crystal  symmetry  method  remark  calculated band gap [eV]  experiment
RbNaS3  Cmc21  HSE06 hybrid DFT  -  2.37  -
CsBaLaWO6  R3  HSE06 hybrid DFT  -  4.00  -
lithium erbium sulfide (LiErS2)  P6_3mc, No. 186  HSE06 hybrid DFT  4f levels left out  3.00  -
nickel vanadium oxide (Ni3V2O8)  R-3m, No. 166  r2SCAN+rVV10  -  1.84  Ni3V2O8 (Kagome staircase, Cmce): band gap 2.29 eV (single crystal, 300 K, optical absorption)